[r2SCAN+rVV10] Mg/Ti co-doped rocksalt GaN with 12.5% Mg and 12.5% Ti on the cation sites, fully relaxed, single Ga36Mg6Ti6N48 SQS (remark: not checked against measurements): lattice parameter a = 4.230 Å
[r2SCAN] CaNi4B (space group P6/mmm): lattice parameter a = 4.995 Å, length of lattice vector c = 6.774 Å [observed: a = 5.066, c = 6.844 Å (diffraction)]
[LDA] perovskite CaTiO3 with 1 Y for Ti and 1 F for O in 8 formula units, lowest arrangement found, stress-free, space group P1, pseudocubic axes a ≤ b ≤ c (remark: not checked against measurements): lattice parameter a = 3.810 Å, unit-cell edge length b = 3.810 Å, length of lattice vector c = 3.824 Å, unit-cell volume per formula unit (V/Z) = 55.50 Å^3, mean bridging-anion bond angle between neighbouring octahedra = 149.8 °, largest cell-angle deviation Δθ_max from 90° = 1.5 °
[LDA] Mg-Zr co-doped h-BN-like GaN (8.33% Mg, 8.33% Zr of cation sites), constrained to be planar, fully relaxed, single Ga40Mg4Zr4N48 SQS (remark: not checked against measurements): lattice parameter a = 3.340 Å, unit-cell dimension along the c axis = 4.621 Å
[LDA] wurtzite AlN alloyed with Sc at 33.3% of the cation sites, (0001) film, in-plane biaxial strain -2%, a single quasi-random Al32Sc16N48 configuration (remark: not checked against measurements): lattice parameter a = 3.181 Å, unit-cell dimension along the c axis = 5.054 Å
[r2SCAN+rVV10] Al0.75Sc0.25N (wurtzite), Zn content 8.33% and Zr content 8.33% of cation sites, fully relaxed, single Al28Sc12Zr4Zn4N48 SQS (remark: not checked against measurements): lattice parameter a = 3.287 Å, unit-cell dimension along the c axis = 5.018 Å
[r2SCAN] chemically disordered fcc Cu0.75Ag0.25: lattice parameter a = 3.730 Å, average Ag-Ag bond length = 2.741 Å, mean first-neighbor Ag-Cu distance = 2.677 Å, average Cu-Cu bond length = 2.604 Å
[RPBE] dinickel boride (Ni2B) (space group I4/mcm): lattice parameter a = 5.0109 Å, length of lattice vector c = 4.2995 Å [observed: a = 4.991, c = 4.247 Å (C16)]
[PBEsol] ZnO in the NaCl (B1) structure with 4.17% indium on the metal sites and compensating metal vacancies on 2.08% of them, fully relaxed, single Zn45In2O48 SQS (remark: not checked against measurements): lattice parameter a = 4.279 Å
[RPBE] PtCd (space group P4/mmm): lattice parameter a = 3.031 Å, length of lattice vector c = 3.917 Å
[HSE06] polar orthorhombic (Pca21) ZrO2 with Mg on 6.25% of the cation sites and compensating vacancies on 3.12% of the O sites, fully relaxed, single Zr30Mg2O62 SQS (remark: not checked against measurements): lattice parameter a = 5.241 Å, cell parameter b = 5.062 Å, unit-cell dimension along the c axis = 5.094 Å
[HSE06] polar orthorhombic (Pca21) ZrO2 with Sm on 12.5% of the cation sites and compensating vacancies on 3.12% of the O sites, fully relaxed, single Zr28Sm4O62 SQS (remark: not checked against measurements; a more distorted form of the stress-free polar phase is lower): lattice parameter a = 5.301 Å, cell parameter b = 5.114 Å, unit-cell dimension along the c axis = 5.174 Å
[r2SCAN] Sc-substituted GaN in the layered hexagonal phase, kept flat, with Sc at 33.3% cation-site occupancy, on a wurtzite-phase (0001) template at -1% epitaxial strain, single quasirandom Ga32Sc16N48 supercell (remark: not checked against measurements): lattice parameter a = 3.271 Å, unit-cell dimension along the c axis = 4.979 Å
[r2SCAN+rVV10] B-doped rocksalt Al0.75Sc0.25N with 12.5% of the cation sites substituted, fully relaxed, single Al30Sc12B6N48 SQS (remark: not checked against measurements): lattice parameter a = 4.189 Å
[LDA] polar orthorhombic (Pca21) Hf0.5Zr0.5O2 with Zn on 3.12% of the cation sites and compensating vacancies on 1.56% of the O sites, (111) film, in-plane biaxial strain 0%, a single quasi-random Zr16Hf15ZnO63 configuration (remark: not checked against measurements): lattice parameter a = 5.195 Å, cell parameter b = 5.000 Å, unit-cell dimension along the c axis = 5.024 Å
[PBEsol] CrB-type HfNi, lattice constants a < c < b: lattice parameter a = 3.214 Å, cell parameter along the b axis = 9.719 Å, length of lattice vector c = 4.027 Å [observed: a = 3.22, b = 9.82, c = 4.12 Å (cell quoted from ICSD entry 638689, on the paper's own axes)]
[RPBE] Co (space group P63/mmc), under a constant hydrostatic pressure of 4 GPa: lattice parameter a = 2.500 Å, length of lattice vector c = 4.043 Å
[r2SCAN] Y-substituted Ga0.75Sc0.25N in the layered hexagonal phase, kept flat, with Y at 12.5% cation-site occupancy, fully relaxed, single Ga30Sc12Y6N48 SQS (remark: not checked against measurements): lattice parameter a = 3.502 Å, unit-cell dimension along the c axis = 4.659 Å
[r2SCAN+rVV10] wurtzite AlN alloyed with B at 20.8% of the cation sites, fully relaxed, single Al38B10N48 SQS (remark: not checked against measurements): lattice parameter a = 2.996 Å, unit-cell dimension along the c axis = 4.812 Å
[r2SCAN] yttrium- and gadolinium-doped Pca2_1 ZrO2 with the two dopants on 6.25% and 6.25% of the cation sites respectively and 3.12% of the O sites vacant for charge compensation, fully relaxed, single Zr28Y2Gd2O62 SQS (remark: not checked against measurements; a more distorted form of the stress-free polar phase is lower): lattice parameter a = 5.303 Å, cell parameter b = 5.117 Å, unit-cell dimension along the c axis = 5.172 Å
[PBEsol] Hf0.5Zr0.5O2 in the polar orthorhombic (Pca2₁) phase with anion-site N (3.12%) and compensating vacancies on 1.56% of the O sites, fully relaxed, single Hf16Zr16O61N2 SQS (remark: not checked against measurements): lattice parameter a = 5.238 Å, cell parameter b = 5.036 Å, unit-cell dimension along the c axis = 5.074 Å
[RPBE] rock salt scandium antimonide (space group Fm-3m) (remark: without dispersion, so weakly bound layers or chains may lie too far apart): lattice parameter a = 5.946 Å [observed: a = 5.85 Å (rock salt)]
[HSE06] gadolinium- and scandium-doped Pca2_1 Hf0.5Zr0.5O2 with the two dopants on 3.12% and 3.12% of the cation sites respectively and 1.56% of the O sites vacant for charge compensation, fully relaxed, single Hf15Zr15GdScO63 SQS (remark: not checked against measurements): lattice parameter a = 5.258 Å, cell parameter b = 5.054 Å, unit-cell dimension along the c axis = 5.092 Å
[LDA] polar orthorhombic (Pca21) Hf0.5Zr0.5O2 with Sc on 12.5% of the cation sites and compensating vacancies on 3.12% of the O sites, (001) film at -2% biaxial strain, one quasi-random Hf14Zr14Sc4O62 cell (remark: not checked against measurements; the polar phase is strongly distorted): lattice parameter a = 5.039 Å, cell parameter b = 4.906 Å, unit-cell dimension along the c axis = 5.098 Å
[PBEsol] LaLuO3 (perovskite), (001) thin film at a biaxial misfit strain of 0%, Pnma symmetry, a ≤ b in pseudocubic notation (remark: not checked against measurements): lattice parameter a = 4.138 Å, unit-cell edge length b = 4.138 Å, length of lattice vector c = 4.138 Å, unit-cell volume per formula unit (V/Z) = 70.82 Å^3, mean bridging-anion bond angle between neighbouring octahedra = 142.3 °, largest cell-angle deviation Δθ_max from 90° = 1.8 °
[PBEsol] wurtzite Zn0.67Mg0.33O with Ge on 2.08% of the cation sites and compensating vacancies on 2.08% of the cation sites, stress-free, one quasi-random Zn30Mg16GeO48 cell (remark: not checked against measurements): lattice parameter a = 3.251 Å, unit-cell dimension along the c axis = 5.173 Å
[r2SCAN] Zn0.67Mg0.33O in the wurtzite structure with 4.17% of its O atoms removed without charge compensation, fully relaxed, single Zn32Mg16O46 SQS (remark: not checked against measurements): lattice parameter a = 3.229 Å, unit-cell dimension along the c axis = 5.127 Å
[LDA] wurtzite Zn0.67Mg0.33O with Se on 2.08% of the anion sites, stress-free, one quasi-random Zn32Mg16O47Se cell (remark: not checked against measurements): lattice parameter a = 3.220 Å, unit-cell dimension along the c axis = 5.138 Å
[LDA] layered hexagonal (held flat) AlN with In on 33.3% of the cation sites, clamped to the wurtzite phase's (0001) plane at +3% biaxial strain, one quasi-random Al32In16N48 cell (remark: not checked against measurements): lattice parameter a = 3.316 Å, unit-cell dimension along the c axis = 4.614 Å
[r2SCAN+rVV10] Zn/Zr co-doped rocksalt AlN with 16.7% Zn and 16.7% Zr on the cation sites, fully relaxed, single Al32Zn8Zr8N48 SQS (remark: not checked against measurements): lattice parameter a = 4.211 Å
[r2SCAN] wurtzite Al0.75Sc0.25N with Mg on 8.33% of the cation sites and Hf on 8.33% of the cation sites, stress-free, one quasi-random Al28Sc12Hf4Mg4N48 cell (remark: not checked against measurements): lattice parameter a = 3.299 Å, unit-cell dimension along the c axis = 5.014 Å
[PBEsol] Mg-Si co-doped h-BN-like GaN (16.7% Mg, 16.7% Si of cation sites), constrained to be planar, fully relaxed, single Ga32Mg8Si8N48 SQS (remark: not checked against measurements): lattice parameter a = 3.322 Å, unit-cell dimension along the c axis = 4.524 Å